Computed values

orthorhombic Hf2Ti5N7 [Immm, #71], -3.6% biaxial strain parallel to (001), zero out-of-plane strain
functional: DFT (PBEsol)
mean distance to the nearest neighbour: 2.069 Å
shortest distance from Hf to its first shell of neighbours: 2.079 Å
longest distance from Hf to its first shell of neighbours: 2.213 Å

monoclinic ordered Ta0.25Nb0.75N [C2, #5], ordered C2 structure with 44% unlike-atom pairs
functional: SCAN
theoretical band gap: 0.00 eV

Fe2MnPt3Ni2 [Cmmm]
functional: DFT (PBEsol)
lattice constant a: 7.285 Å
lattice constant b: 7.487 Å
lattice constant c: 3.764 Å
density: 14.06 g/cm³
mean distance to the nearest neighbour: 2.588 Å

rhombohedral Cd2HfGeO6 [R3, #146]
functional: PET-MAD-S 1.6 (machine-learned potential)
bulk modulus: 161 GPa

orthorhombic BN [Fmm2, #42], +2% [010] uniaxial strain, lateral dimensions fixed
functional: rev-vdW-DF2
remark: without LO-TO splitting
highest zone-center phonon frequency: 1342 cm⁻¹
experiment: unstrained BN (hexagonal, AA' stacking, P63/mmc): highest zone-centre phonon = 1367 cm⁻¹ (infrared spectroscopy)

TiSeS [P-3m1], +1.6% uniaxial strain along [11-20]
functional: PBE+D3(BJ)
mean transverse strain: -0.303 %

trigonal ordered Ga0.625Al0.375Se [P3m1, #156], +1% isotropic strain within the (0001) plane
functional: r²SCAN+D3(BJ)
theoretical smallest direct gap: 1.561 eV

AlBN2 [P3m1], at 2 GPa
functional: rev-vdW-DF2
change in volume: -0.904 %

monoclinic BaCO3 [C2/m, #12]
functional: DFT (PBEsol)
energy relative to the P63/mmc structure: -60.87 meV/atom

alpha-Ta2C [P-3m1], at 10 GPa
functional: DFT (PBE)
lattice constant a: 3.086 Å
lattice constant c: 4.905 Å
density: 15.35 g/cm³
mean distance to the nearest neighbour: 2.176 Å
shortest distance from Ta to its first shell of neighbours: 2.176 Å
longest distance from Ta to its first shell of neighbours: 2.176 Å
experiment: Ta2C (P-3m1) at ambient pressure: density = 15.1 g/cm³ (298 K); Ta2C (hexagonal, P-3m1) at ambient pressure: a = 3.1, c = 4.93 Å

CuCoPtNi [Pmmm]
functional: DFT (PBEsol)
density of states at the Fermi level: 1.349 states/eV per atom
mean Fermi velocity: 2.563 10⁵ m/s
spin polarisation near the Fermi level: -62.28 %
largest spin moment on one atom: 1.720 μB

hexagonal LiBaAs [P-6m2, #187], +1.2% isotropic strain within the (0001) plane
functional: SevenNet-l3i5 (machine-learned potential)
volume: 28.3 Å³ per atom

Sb2Se2Te, two-dimensional (2D) nanosheet, strained +1.5% along both in-plane axes
functional: r2SCAN meta-GGA
remark: doubtful
electron affinity: 4.89 eV

orthorhombic ordered Sn0.1Ge0.9 [Imm2, #44], +1.6% [001] uniaxial strain, lateral dimensions fixed
functional: GFN1-xTB (tight binding)
density of states within about 0.2 eV of the Fermi level: 0.026 states/eV per atom
energy relative to the unstrained cell: 1.932 meV/atom
uniaxial stress, positive in tension: 1.554 GPa

monoclinic ordered W0.5Mo0.5SSe [Cm, #8], uniaxial strain ∥ [010]: +1.6%
functional: DFT-LDA
theoretical band gap: 0.68 eV
experiment: W0.5Mo0.5SSe (alloy, P63/mmc): optical gap = 1.74 eV (nanostructure, UV-Vis absorbance)

monoclinic Ti4FeS8 [C2/m, #12]
functional: LAK
density of states within about 0.4 eV of the Fermi level: 0.470 states/eV per atom

orthorhombic Ta2NbCN2 [Imm2, #44], +1% isotropic strain within the (001) plane
functional: DFT (PBE)
volume: 11.9 Å³ per atom

tetragonal SrPbTi2O6 [P4/mmm, #123], +2% isotropic strain within the (001) plane
functional: DFT (PBE)
remark: doubtful
mean electron effective mass: 0.68 electron masses

Ni2Si [Pnma], +1% uniaxial strain along [001]
functional: DFT (PBEsol)
volume: 10.7 Å³ per atom
experiment: unstrained Ni2Si (Pnma): volume = 10.87 Å³/atom (diffraction)

Hf2ZrTiO8 [C2/m]
functional: r2SCAN meta-GGA
theoretical band gap: 2.88 eV

trigonal ordered Hf0.75Ti0.25S1.25Se0.75 [P3m1, #156]
functional: rVV10
volume: 23.1 Å³ per atom

hexagonal AlZn [P-6m2, #187]
functional: DFT (PBEsol)
volume: 15.5 Å³ per atom

cubic ScPdSb [F-43m, #216], same cell size and shape as ScNiSb
functional: r2SCAN meta-GGA
shear modulus (Hill average): 67.35 GPa
Young's modulus (Hill average): 180.6 GPa
elastic constant C11: 263.4 GPa
elastic constant C12: 151.8 GPa
elastic constant C44: 76.33 GPa

SnGe5 [P3m1], at 6 GPa
functional: DFT (PBE)
volume: 23.7 Å³ per atom